[MEAM (force field)] Al₄Ni₃ in Cm, monoclinic (remark: doubtful: it relaxed to a cell whose proportions differ from the given one's by over 8%): bulk modulus = 120 GPa
[RPBE] As₂Ga₃Sb in I4̄m2, tetragonal: bulk modulus = 51 GPa
[PET-OMat-S (machine-learned potential)] Mg₂S₆SnZr in R3, rhombohedral: bulk modulus = 67 GPa
[DFT (PBEsol)] GaIn₃N₄ in P4̄3m, cubic: bulk modulus = 146 GPa
[SevenNet-l3i5 (machine-learned potential)] fcc Ir: bulk modulus = 354 GPa; vs measured: bulk modulus 355 GPa
[PBE+D3(BJ)] AsBr₈Ta in P2/m, monoclinic: bulk modulus = 16 GPa
[PET-OMat-S (machine-learned potential)] Mn2Au in Cmcm (remark: doubtful: it relaxed to a cell whose proportions differ from the given one's by over 8%): bulk modulus = 59 GPa
[PET-OMat-S (machine-learned potential)] Cu in Fm3̄m, cubic: bulk modulus = 145 GPa; vs measured: bulk modulus 133 GPa (298 K)
[DFT (PBE)] As₂Ga₃P in I4̄m2, tetragonal: bulk modulus = 66 GPa
[EAM (force field)] NiAl9 in P-6m2: bulk modulus = 82 GPa
[SevenNet-0 (machine-learned potential)] C₂GaN in P222₁, orthorhombic (remark: doubtful: it relaxed to a cell whose proportions differ from the given one's by over 8%): bulk modulus = 266 GPa
[DFT (PBEsol)] pyrite-type HInO₂: bulk modulus = 168 GPa
[EAM (force field)] CoCu₂Pt in R3m, rhombohedral: bulk modulus = 144 GPa
[PET-OMat-S (machine-learned potential)] CGeNbSn in Pmm2, orthorhombic (remark: doubtful: it relaxed to a cell whose proportions differ from the given one's by over 8%): bulk modulus = 79 GPa
[DFT-LDA] MgN₂Sn in R3m, rhombohedral: bulk modulus = 130 GPa
[DFT (r2SCAN)] GePb₂Sn in P4̄m2, tetragonal: bulk modulus = 38 GPa
[PET-OMat-S (machine-learned potential)] Fe5Pt3Ni2 in P4/mmm: bulk modulus = 183 GPa
[DFT (PBE)] Al₂Ru in I4/mmm, tetragonal: bulk modulus = 166 GPa
[MACE-MPA-0 (machine-learned potential)] bromargyrite (AgBr): bulk modulus = 42 GPa; vs measured: bulk modulus 40.6 GPa (rock salt, 298 K, adiabatic, ultrasonic pulse)
[DFT (r2SCAN)] Bi₂Mg₂Sr in P3̄m1, trigonal: bulk modulus = 37 GPa
[PET-MAD-S 1.6 (machine-learned potential)] MgHg2Zn5Te8 in P3m1: bulk modulus = 43 GPa
[PET-OMat-S (machine-learned potential)] Mo₂RhRu₃W₂ in Pm, monoclinic: bulk modulus = 260 GPa
[SevenNet-l3i5 (machine-learned potential)] CoHfPt₆ in P4/mmm, tetragonal: bulk modulus = 236 GPa
[DFT (PBE)] Fe in Fm-3m (remark: doubtful): bulk modulus = 287 GPa; vs measured: Fe (Im-3m): bulk modulus 168 GPa (293 K)
[MACE-MPA-0 (machine-learned potential)] Co2Cu3 in R-3m: bulk modulus = 157 GPa
[DFT (PBE)] KMgSb in P4/nmm: bulk modulus = 23 GPa
[r²SCAN+rVV10] GeN₂Sn in R3̄m, rhombohedral: bulk modulus = 165 GPa
[PET-MAD-S 1.6 (machine-learned potential)] In₃P₂Sb in C222, orthorhombic: bulk modulus = 56 GPa
[SevenNet-l3i5 (machine-learned potential)] N₂OSiZr in Cc, monoclinic: bulk modulus = 139 GPa
[DFT-LDA] galena (PbS) in Fm3̄m, cubic: bulk modulus = 66 GPa; vs measured: bulk modulus 58.6 GPa (295 K, Voigt-Reuss-Hill average of measured elastic constants)
[PET-MAD-S 1.6 (machine-learned potential)] Nb₆P₇Ta in P6̄m2, hexagonal: bulk modulus = 170 GPa
[PET-MAD-S 1.6 (machine-learned potential)] HfN₈Si₅ in I4̄, tetragonal: bulk modulus = 239 GPa